Q: What does PBE0 give for the Nb_Ta defect in potassium tantalum bismuth oxide K4Ta3BiO12 in Im-3m (on 1 of 6 sublattice sites)?
A: The computed maximum gap around the Fermi energy is 2.997 eV and the computed energy gap between occupied and unoccupied states is 2.997 eV.

Task: estimate the DFT-HSE06 result for the In_Cd defect in Cd4HgSeTe4 in I-4 (8.33% In doping).
Answer: computed maximum gap around the Fermi energy 0.912 eV and computed energy gap between occupied and unoccupied states 0.000 eV

Q: What does DFT (LDA) give for the S_O defect (4-fold site) in Li2HfTeO6 in R3 (on 1 of 24 sublattice sites)?
A: The computed maximum gap around the Fermi energy is 1.718 eV and the computed energy gap between occupied and unoccupied states is 1.718 eV.
In the lab, undoped Li2HfTeO6 (R3) shows a band gap of 3.98 eV (powder).

Task: estimate the r2SCAN+D3(BJ) result for the S_O defect (4-fold site) in magnesium bismuth vanadium oxide Mg2BiVO6 in Cmcm (on 1 of 24 sublattice sites).
Answer: computed maximum gap around the Fermi energy 3.220 eV and computed energy gap between occupied and unoccupied states 3.220 eV

Task: estimate the DFT-r2SCAN result for the Te_As defect (site 1 of 4) in CdAl4As4Se in R3m (on 1 of 16 sublattice sites).
Answer: computed maximum gap around the Fermi energy 1.833 eV and computed energy gap between occupied and unoccupied states 0.000 eV

Task: estimate the DFT-HSE06 result for the V_Ag^0 defect in Mg2AgO6I in R3 (periodic cell with 40 atoms).
Answer: computed maximum gap around the Fermi energy 2.239 eV, computed energy gap between occupied and unoccupied states 0.000 eV, total spin moment per cell 1 μB and max. atomic spin moment ms 0.169 μB

Task: estimate the DFT (LDA) result for the V_In^0 defect (site 4 of 4) in indium gallium aluminum phosphide In4GaAl3P8 in Pm (periodic cell with 32 atoms).
Answer: computed maximum gap around the Fermi energy 0.787 eV and computed energy gap between occupied and unoccupied states 0.000 eV

Task: estimate the DFT-HSE06 result for the sodium thallium arsenide Na2TlAs in P2_1/m.
Answer: computed maximum gap around the Fermi energy 0.651 eV and computed energy gap between occupied and unoccupied states 0.651 eV

Q: What does DFT-HSE06 give for the V_Sc^0 defect (site 1 of 3) in scandium gallium aluminum nitride Sc3GaAl2N6 in Pm (periodic cell with 24 atoms) (remark: doubtful: the moment doesn't fit the electron count, so bands are partly filled on this k-mesh)?
A: The computed maximum gap around the Fermi energy is 1.627 eV, the computed energy gap between occupied and unoccupied states is 0.000 eV, the total spin moment per cell is 2.75 μB and the max. atomic spin moment ms is 0.501 μB.

Task: estimate the DFT-HSE06 result for P substituting for In in CuAu-ordered CuInS2 in P-4m2 (1 in 8).
Answer: computed maximum gap around the Fermi energy 1.183 eV and computed energy gap between occupied and unoccupied states 1.183 eV
When undoped CuInS2 (phase not stated) is measured, the band gap is 1.55 eV (77 K).

Task: estimate the DFT-HSE06 result for the Na_Mg defect in magnesium mercury sulfide Mg3HgS4 in P-43m (on 1 of 12 sublattice sites).
Answer: computed maximum gap around the Fermi energy 2.816 eV and computed energy gap between occupied and unoccupied states 0.000 eV

Q: What does B1WC give for the Pd_In defect (site 2 of 2) in rhombohedral InSe (on 1 of 14 sublattice sites)?
A: The computed maximum gap around the Fermi energy is 0.394 eV, the computed energy gap between occupied and unoccupied states is 0.000 eV, the total spin moment per cell is 1 μB and the max. atomic spin moment ms is 0.338 μB.
Measurements on undoped InSe (rhombohedral, R3m) find a band gap of 1.32 eV (indirect).

Task: estimate the DFT-HSE06 result for the Te_Se^0 defect (site 3 of 3) in Mg2Cd3Se3Te2 in Cm (periodic cell with 30 atoms).
Answer: computed maximum gap around the Fermi energy 1.362 eV and computed energy gap between occupied and unoccupied states 1.362 eV

Q: What does DFT-HSE06 give for the Hf_Ta defect in M'-type GdTaO4 (25% Hf doping)?
A: The computed maximum gap around the Fermi energy is 4.772 eV, the total spin moment per cell is 27 μB and the max. atomic spin moment ms is 6.947 μB.

Q: What does DFT-HSE06 give for the S_Se defect in magnesium aluminum selenide MgAl2Se4 in P-42m (on 1 of 16 sublattice sites)?
A: The computed maximum gap around the Fermi energy is 3.042 eV and the computed energy gap between occupied and unoccupied states is 3.042 eV.

Q: What does DFT-HSE06 give for Cd6S2Se3Te in Cm?
A: The computed maximum gap around the Fermi energy is 1.247 eV and the computed energy gap between occupied and unoccupied states is 1.247 eV.

Task: estimate the DD-r2SCANH result for the Br_F defect in LaSF in P4/nmm (12.5% Br doping).
Answer: computed maximum gap around the Fermi energy 2.631 eV and computed energy gap between occupied and unoccupied states 2.631 eV
Measurements on undoped LaSF (tetragonal, PbFCl type, P4/nmm) find an optical gap of 3.0 eV (diffuse reflectance).

Task: estimate the DFT-HSE06 result for chalcopyrite-type ZnSiP2.
Answer: computed maximum gap around the Fermi energy 1.985 eV and computed energy gap between occupied and unoccupied states 1.985 eV
In the lab, it shows a band gap of 2.1 eV (chalcopyrite).

Task: estimate the DD-r2SCANH result for beta-GaN.
Answer: computed maximum gap around the Fermi energy 3.329 eV and computed energy gap between occupied and unoccupied states 3.329 eV
When GaN (F-43m) is measured, the band gap is 3.3 eV (zincblende, direct).

Task: estimate the DD-r2SCANH result for a neutral Cs vacancy in CsCuS in Cmcm (36-atom cell) (remark: doubtful: the k-mesh, or the interpolation on it, may be too coarse).
Answer: computed maximum gap around the Fermi energy 2.387 eV

Q: What does DFT-HSE06 give for the O_i^0 defect in InAl5P2As4 in Pm (periodic cell with 24 atoms)?
A: The computed maximum gap around the Fermi energy is 1.918 eV and the computed energy gap between occupied and unoccupied states is 1.918 eV.

Task: estimate the DFT-HSE06 result for the Ag_Cu defect in chalcopyrite CuInTe2 (on 1 of 8 sublattice sites).
Answer: computed maximum gap around the Fermi energy 1.025 eV and computed energy gap between occupied and unoccupied states 1.025 eV
Experimentally, undoped CuInTe2 (chalcopyrite, I-42d) has a band gap of 0.95 eV (298 K).

Q: What does HLE16 give for the I_Te defect in tetradymite (Bi2Te2S) in R-3m (on 1 of 14 sublattice sites)?
A: The computed maximum gap around the Fermi energy is 0.946 eV and the computed energy gap between occupied and unoccupied states is 0.000 eV.
In the lab, undoped Bi2Te2S (R-3m) shows a band gap of 0.22 eV (polycrystal, from the Seebeck coefficient against temperature).

Q: What does HSE06+D3(BJ) give for the I_S defect (site 2 of 3) in Sb4S3SeTe2 in R3m (8.33% I doping)?
A: The computed maximum gap around the Fermi energy is 0.642 eV and the computed energy gap between occupied and unoccupied states is 0.000 eV.

Q: What does r2SCANh give for the Ir_Na^0 defect in sodium calcium iridium hydride NaCaIrH6 in F-43m (periodic cell with 72 atoms)?
A: The computed maximum gap around the Fermi energy is 2.220 eV, the computed energy gap between occupied and unoccupied states is 2.220 eV, the total spin moment per cell is 2 μB and the max. atomic spin moment ms is 0.846 μB.

Q: What does DFT-PBEsol give for the Rb_Cs defect in cesium sodium erbium fluoride Cs2NaErF6 in I4/mmm (on 1 of 6 sublattice sites) (remark: not the ground state; doubtful: a reported test of magnetic order or of stability may not show what is said of it)?
A: The computed maximum gap around the Fermi energy is 0.441 eV and the computed energy gap between occupied and unoccupied states is 0.441 eV.

Q: What does DFT-HSE06 give for the As_Se defect (site 1 of 3) in WMo3Se6Te2 in Cm (on 1 of 12 sublattice sites)?
A: The computed maximum gap around the Fermi energy is 0.662 eV and the computed energy gap between occupied and unoccupied states is 0.000 eV.

Task: estimate the DFT-HSE06 result for the Ni_Al defect in wurtzite AlN (on 1 of 36 sublattice sites).
Answer: computed maximum gap around the Fermi energy 2.833 eV, computed energy gap between occupied and unoccupied states 2.833 eV, total spin moment per cell 3 μB and max. atomic spin moment ms 1.902 μB
As measured, undoped AlN (2H, P63mc) has a band gap of 6.2 eV (direct).

Q: What does HSEsol give for a neutral Mn-on-Y antisite in yttrium chromium manganese oxide (Y2CrMnO6) in P2_1/c (40-site supercell) (remark: not the ground state; doubtful: the result may owe much to the strain of another method's geometry)?
A: The computed maximum gap around the Fermi energy is 0.479 eV and the computed energy gap between occupied and unoccupied states is 0.437 eV.

Task: estimate the DFT-HSE06 result for a neutral Cu interstitial in MgMoO4 in Cmcm (36-atom cell).
Answer: computed maximum gap around the Fermi energy 1.652 eV, computed energy gap between occupied and unoccupied states 1.642 eV, total spin moment per cell 1 μB and max. atomic spin moment ms 0.487 μB
When undoped MgMoO4 (C2/m) is measured, the band gap is 4.97 eV (single crystal, optical absorption edge).

Q: What does AM05 give for the V_C^0 defect (site 2 of 2) in Si7C4Ge3 in R3 (periodic cell with 42 atoms)?
A: The computed maximum gap around the Fermi energy is 0.456 eV and the computed energy gap between occupied and unoccupied states is 0.000 eV.

Task: estimate the HSE06+D3(BJ) result for Sb substituting for Se (site 2 of 3) in HfSnSSe3 in P1 (1 in 18).
Answer: computed maximum gap around the Fermi energy 0.316 eV and computed energy gap between occupied and unoccupied states 0.000 eV